formula & space group & case & method & remark & result & measured \\
\hline
In$_{2}$Ga$_{5}$P$_{3}$As$_{4}$ & R3m, #160 & - & PBEsol & - & Hill shear modulus 39.21 GPa; Hill Young's modulus E$_{H}$ 98.93 GPa; elastic stiffness constant C$_{11}$ 126.9 GPa; elastic stiffness constant C$_{12}$ 42.03 GPa; elastic stiffness constant C$_{13}$ 35.48 GPa & - \\
TaV$_{2}$CN$_{2}$ & Cm, #8 & at the lattice parameters of TaNb$_{2}$CN$_{2}$ & LDA & - & theoretical band gap 0.00 eV & - \\
Cd8S6SeTe & R3m & +2% uniaxial strain along [0001], other dimensions held & PBEsol & - & strain energy 2.898 meV atom⁻¹; uniaxial tensile stress (negative in compression) 1.760 GPa & - \\
Ta2GeP & Pc & - & OFR2 & - & volume 16.5 Å3/atom & - \\
Ru4NiPd3P4 & P-43m & - & HSEsol & - & theoretical band gap 0.00 eV & - \\
VCo$_{2}$Zn & P4/mmm, #123 & - & PBEsol & - & near-Fermi-level density of states (DOS, window half-width ≈ 0.2 eV) 1.231 states/eV per atom; average band velocity magnitude at E$_{F}$ 1.618 10⁵ m/s & - \\
Mg$_{2}$CuAlSe$_{4}$ & I$\bar{4}$2m, #121 & ε$_{biax}$ = -3% in the (100) plane & DD-r²SCANH & - & theoretical lowest direct band-gap energy E$_{dir}$ 3.326 eV & - \\
3R-NbSe2 & R3m & +0.5% biaxial strain in the (0001) plane & rVV10 & - & volume 23.0 Å3/atom & unstrained NbSe2 (R3m): volume 21.62 Å³/atom (diffraction) \\
In$_{4}$Ga$_{3}$Sb$_{7}$ & R3m, #160 & - & PBEsol & - & bulk modulus B$_{0}$ 45 GPa & - \\
Sr$_{2}$ZrTiO$_{6}$ & C2/m, #12 & +1.6% biaxial strain in (001), no Poisson relaxation & r2SCAN & - & strain energy 7.918 meV atom⁻¹; mean in-plane normal stress in the tension-positive convention 5.934 GPa & - \\
Sm$_{2}$Rh$_{6}$BC & Fm$\bar{3}$m, #225 & - & r2SCAN & doubtful: the cell isn't fully relaxed & volume 14.9 Å3/atom & - \\
AlB2-type vanadium diboride & - & +3% shear deformation between [0001] and [1$\bar{1}$00] & LDA & - & lowest optical phonon frequency at Γ (imaginary shown as negative) 466.7 cm-1 & - \\
Si$_{4}$GeC$_{3}$ & P$\bar{4}$3m, #215 & ε$_{biax}$ = +1.6% in the (001) plane & PBEsol & - & volume 12.8 Å3/atom & - \\
SrCdCu$_{4}$O$_{6}$ & Pmm2, #25 & - & MACE-MPA-0 (machine-learned potential) & - & lowest optical phonon frequency at Γ (imaginary shown as negative) 48.40 cm-1 & - \\
AgInTe2O8 & C2/m & - & HSE06 & - & lowest optical phonon frequency at Γ (imaginary shown as negative) 35.24 cm-1 & - \\
MgTaIr$_{2}$ & Pmmm, #47 & - & PET-MAD-S 1.6 (machine-learned potential) & - & Hill shear modulus 82.94 GPa; Hill Young's modulus E$_{H}$ 211.8 GPa; polycrystalline Poisson's ratio ν (Hill average) 0.277; isotropic aggregate V$_{P}$ 4.140 km/s; polycrystalline transverse sound velocity 2.301 km/s; Debye temperature from elastic wave velocities 305.2 K & - \\
Nb$_{2}$Os & P$\bar{3}$m1, #164 & - & WC & - & near-Fermi-level density of states (DOS, window half-width ≈ 0.2 eV) 0.446 states/eV per atom & - \\
BaNiSn$_{2}$Ge & I4mm, #107 & at the lattice parameters of SrNiSn$_{2}$Ge & PBEsol & - & electron-phonon resistivity at 300 K 20.5 μΩ cm & - \\
Ba$_{2}$ScAgO$_{4}$ & P4/mmm, #123 & - & SCAN+rVV10 & - & E$_{form}$ -2.83 eV per atom & - \\
PtAu & P63/mmc & - & LDA & - & near-Fermi-level density of states (DOS, window half-width ≈ 0.2 eV) 0.590 states/eV per atom; average band velocity magnitude at E$_{F}$ 6.283 10⁵ m/s & - \\
Cu$_{2}$ZnBr$_{4}$ & P$\bar{4}$2m, #111 & at 1.5 GPa & PBEsol & without LO-TO splitting & maximum zone-center phonon frequency (no LO-TO splitting) 219 cm-1 & - \\
Ba2AgO2I & R-3m & - & r2SCAN & without LO-TO splitting & maximum zone-center phonon frequency (no LO-TO splitting) 535 cm-1 & - \\
TiCoSi & P$\bar{6}$2m, #189 & uniaxially strained by -1.2% along [11$\bar{2}$0] & PBEsol & - & near-Fermi-level density of states (DOS, window half-width ≈ 0.2 eV) 0.689 states/eV per atom; strain energy 1.391 meV atom⁻¹; uniaxial tensile stress (negative in compression) -3.207 GPa & - \\
Pb$_{2}$MgS$_{3}$ & P$\bar{3}$m1, #164 & - & GLLB-SC & - & conduction-band effective mass 0.32 m0 & - \\